Calculated properties

formula	space group	method	theoretical band gap [eV]	experimental value
monoclinic FeGa3O6	Pm	hybrid DFT (HSE06)	3.25	Ga1.5Fe0.5O3 (alloy, C2/m): band gap = 2.78 eV (film, doped, optical transmission)